First-principles data

Q: What does r2SCAN give for bcc titanium?
A: The second-order elastic constant C12 is 81.66 GPa, the second-order elastic constant C44 is 6.86 GPa and the largest local magnetic moment (spin contribution) is 1.012 μ_B.

Q: What does PBEsol give for BaCa2Ti3O9 in Cmmm (+1% biaxial strain in the (100) plane)?
A: The longest Ti–neighbour distance in the first coordination sphere is 1.967 Å and the strain component in the direction normal to (100) is -0.671 %.

Task: estimate the RPBE result for bcc wolfram.
Answer: density of states within about 0.2 eV of the Fermi energy 0.447 states/eV per atom, Fermi-surface average of v_F 7.836 10⁵ m/s, Hill shear modulus 145.9 GPa, Hill-averaged Young's modulus 375.8 GPa, second-order elastic constant C11 496.7 GPa and second-order elastic constant C12 193.9 GPa
When it is measured, the shear modulus is 160 GPa (isotropic-solid value), the Young's modulus is 390 GPa, the C11 is 501 GPa (bcc) and the C12 is 205 GPa (cubic, single crystal, 298 K, adiabatic).

Task: estimate the PW91 result for Be4CuZn in F-43m.
Answer: volume per atom 9.5 Å^3/atom

Q: What does PBE0@PBE give for YAlO3 (yttrium monoaluminate) in R-3c, #167 (+1.5% equibiaxial strain in (0001), other strain components zero)?
A: The calculated lowest direct bandgap is 7.640 eV.

Task: estimate the AM05 result for cubic strontium titanium oxide (+1.5% equibiaxial strain in (001), other strain components zero).
Answer: m_e* 0.56 m_e
Experimentally, SrTiO3 (Pm-3m) has an electron mass of 1.8 mₑ (roughly, a density-of-states mass, at light doping, below 9 K, from the electronic specific heat, on Nb-doped single crystals).

Q: What does PBEsol give for K2Na2OI2 in I4/mmm, #139?
A: The mass per unit volume is 3.106 g/cm3, the average distance from each atom to its closest neighbor is 2.584 Å, the unit-cell edge length a is 5.212 Å, the c-axis lattice parameter is 15.51 Å and the average distance from the I site to its first coordination shell is 3.097 Å.

Task: estimate the PBE result for MgC2 (magnesium dicarbide) in I4/mmm, #139.
Answer: static dielectric constant 30.6

Q: What does PBEsol give for Sn5C3 in P-43m, #215?
A: The E_f is 0.94 eV atom⁻¹.

Task: estimate the PET-OMat-S (machine-learned potential) result for TiGeSi4N8 in I-4, #82.
Answer: Hill shear modulus 113.3 GPa, Hill-averaged Young's modulus 289.9 GPa, second-order elastic constant C11 321.5 GPa, second-order elastic constant C12 184.0 GPa, second-order elastic constant C13 167.6 GPa and second-order elastic constant C33 294.5 GPa

Task: estimate the PET-OMat-S (machine-learned potential) result for ordered Ta0.25Nb0.75P in P1, #1 (Cm-ordered).
Answer: total energy with respect to the C2-ordered phase -0.647 meV/atom

Q: What does r2SCAN give for ScBi in Fm-3m (on the lattice of ScSb)?
A: The density of states within about 0.2 eV of the Fermi energy is 0.158 states/eV per atom and the Fermi-surface average of v_F is 6.815 10⁵ m/s.

Q: What does HSE06@PBE give for Si2N2O in Cmc21 (+1% uniaxial strain along [001], other dimensions held)?
A: The calculated lowest direct bandgap is 6.305 eV.

Q: What does SevenNet-l3i5 (machine-learned potential) give for Pb2ZrTiO6 (lead zirconate titanate 50/50) in Amm2, #38 (+2% [100] uniaxial strain)?
A: The total energy per atom referenced to zero strain is 1.847 meV/atom and the uniaxial tensile stress (negative in compression) is 2.150 GPa.

Task: estimate the r2SCAN0 result for O3-nickel(IV) oxide.
Answer: calculated lowest direct bandgap 3.792 eV

Task: estimate the PBE result for matlockite-type SrFBr in P4/nmm (-2% uniaxial strain along [110]).
Answer: calculated lowest direct bandgap 5.017 eV

Task: estimate the rev-vdW-DF2 result for ordered Mo0.75W0.25Te2 in Imm2, #44 (-2% equibiaxial strain in (010)).
Answer: hole eff. mass (directional harmonic avg.) 0.674 m_e, total energy per atom referenced to zero strain 10.21 meV/atom and average in-plane stress (tensile positive) -3.259 GPa

Task: estimate the PBE+U result for Ba3Sr2V4O15 in P-3m1, #164.
Answer: largest local magnetic moment (spin contribution) 0.000 μ_B

Task: estimate the PW91 result for In2AlN3 in Cmc2_1, #36 (-0.8% equibiaxial strain in (100)).
Answer: calculated VBM–CBM gap 0.94 eV

Q: What does PBEsol give for delafossite copper scandium oxide in R-3m, #166?
A: The volume per atom is 12.5 Å^3/atom.
Measurements on CuScO2 (R-3m) find a volume of 12.75 Å³/atom (diffraction).

Task: estimate the PBE result for Mg4SSeTe2 in Pm, #6 (pressure: 1.5 GPa).
Answer: m_e* 0.21 m_e

Q: What does MACE-MPA-0+D3(BJ) (machine-learned potential) give for MgGeO3 (magnesium metagermanate) in R32, #155 (in the MgSnO3 lattice) (remark: without LO-TO splitting)?
A: The highest-frequency Γ mode without LO–TO splitting is 592 1/cm.
Experiment gives unstrained MgGeO3 (R-3) a highest zone-centre phonon of 719 cm⁻¹ (powder, 293 K, Raman spectroscopy).

Q: What does PET-OMat-S (machine-learned potential) give for a sheet of Ga2SeS?
A: The E_f is -0.61 eV atom⁻¹.

Q: What does r2SCAN give for Hf2CSi in Pmmn, #59?
A: The volume per atom is 15.6 Å^3/atom.